crednerite MnCuO2, on the r2SCAN+U structure | PBEsol with its own U and V | Mn spin moment: 3.48 μB; vs observed: ordered moment 3.03 μB (for Mn, 4 K, neutron powder diffraction)
SrIn2As2 (P63/mmc) | PET-OMAD, Reuss's bound at 300 K, on a structure that the potential relaxed and DFT didn't | bulk modulus K: 43 GPa
rutile-type OsO2 | optB88-vdW | E_f: -1.15 eV/atom; vs observed: formation enthalpy -295 kJ/mol (tetragonal, 298 K)
ZrLi2F6 (P-31m, No. 162) | optB86b-vdW | E_f: -3.56 eV/atom
Fe2P (P-62m, No. 189) | revPBE+D3 | lattice constant a: 5.719 Å | unit-cell edge length c: 3.374 Å; vs observed: a = 5.852, c = 3.453 Å
EuSe2 (I4/mcm, No. 140) | GGA-PBEsol | E_f: -1.41 eV/atom
GdRh2Si2 (I4/mmm) | PBE+D3 | E_f: -1.17 eV/atom
CaF2 (Fm-3m) | PBE0 | lattice constant a: 5.464 Å; vs observed: a = 5.464 Å (fcc, 298 K)
alpha-Bi2O3 | MACE-MPA-0 (a learned potential that was trained on PBE), at its own relaxed structure and not DFT's | V/N: 17.2 A^3/atom; vs observed: volume 16.51 Å³/atom (diffraction)
rhombohedral perovskite AlPrO3, on the r2SCAN+D4 structure | r²SCAN | optical dielectric constant: 4.30
Bi2I4O13 (P212121, No. 19) | HSE06+D3 | lattice constant a: 5.652 Å | b-axis lattice constant: 12.261 Å | unit-cell edge length c: 16.688 Å; vs observed: a = 5.683, b = 12.394, c = 16.849 Å (163 K, diffraction, on the paper's own axes)
Mn3Sm2Sb4S12 (C2/m, No. 12) | r2SCAN+D4 (remark: 4f moments left out) | Mn spin moment: 4.22 μB
K3B6O10Br (R3m, No. 160), on the r2SCAN structure | r2SCANh | theoretical bandgap: 6.63 eV
Sn2Ta2O7 (Fd-3m) | GGA-PBEsol | V/N: 13.6 A^3/atom; vs observed: volume 13.08 Å³/atom (diffraction)
CuSe3Br (Pmna) | r²SCAN | modulus of elasticity in shear (isotropic): 10.4 GPa | E_iso: 26.8 GPa | Poisson coefficient ν in the isotropic approximation: 0.289 | c11: 75.8 GPa | c12: 12.2 GPa | c13: 20.3 GPa
LaCsP4O12 (P21, No. 4) | revPBE+D3 | E_f: -2.38 eV/atom
Hg3Tl2Se4 (C2/c, No. 15) | HSE06, corrected for spin-orbit coupling | theoretical bandgap: 2.02 eV; vs observed: optical gap 1.57 eV (at an unstated temperature)
ZrSiO4 (I41/amd), on the r2SCAN structure | r2SCAN with independent particles and HSE06's gap, where absorption reaches 1 per μm (remark: by direct transitions alone, 0.32 eV above the indirect gap) | theoretical optical band gap: 6.77 eV; vs observed: band gap 6.5 eV (body-centred tetragonal, approximate)
LaOBr (P4/nmm, No. 129) | PBE0 | theoretical bandgap: 6.19 eV; vs observed: optical gap 5.35 eV (powder, diffuse reflectance edge)
benitoite (TiBaSi3O9) | revPBE+D3 | lattice constant a: 6.671 Å | unit-cell edge length c: 9.847 Å; vs observed: a = 6.6, c = 9.71 Å (benitoite)
Dy2O3 (Ia-3), on the r2SCAN structure | an optimally tuned hybrid (remark: 4f levels left out) | theoretical Eg^dir: 6.37 eV; vs observed: band gap 5.0 eV
Zn2Ca (Imma, No. 74) | r²SCAN | cohesive energy: 1.99 eV/atom
zinc-blende AlAs (F-43m) | HSE06+D3 | E_f: -0.55 eV/atom; vs observed: formation enthalpy -116.3 kJ/mol (cubic, 298 K)
BiTeI (P3m1, No. 156) | BLYP (remark: it relaxed far from the starting structure) | lattice constant a: 4.564 Å | unit-cell edge length c: 11.639 Å; vs observed: a = 4.339 Å
rock-salt CaS | BLYP | ε(0): 13.1; vs observed: static permittivity 9.3
FeGa3 (P42/mnm) | optB86b-vdW | longitudinal velocity of sound: 5.36 km s⁻¹ | transverse elastic wave velocity: 3.14 km s⁻¹ | TD: 411 K; vs observed: Debye temperature 382 K (single crystal, calorimetric, T^3 term of heat capacity below 3 K)
Cu2ZnSiS4 (Pmn21) | BLYP | E_f: -0.58 eV/atom
MnGeP2 (I-42d, No. 122) | optB86b-vdW | E_f: -0.07 eV/atom
K2NiF4-type RuSr2O4 | revPBE+D3 | Ru spin moment: 0.00 μB
spinel Fe2CdO4 (Fd-3m, No. 227), on the r2SCAN+U structure | B3LYP | theoretical bandgap: 3.30 eV; vs observed: band gap 2.3 eV
NdTe2 (P4/nmm) | BEEF-vdW | V/N: 31.7 A^3/atom; vs observed: volume 29.30 Å³/atom (diffraction)
cubic TiSrO3 | PBE+D3 (remark: without LO-TO splitting) | highest-frequency Γ mode without LO–TO splitting: 529 cm⁻¹; vs observed: highest zone-centre phonon 544 cm⁻¹ (cubic perovskite, single crystal, 300 K, infrared ellipsometry)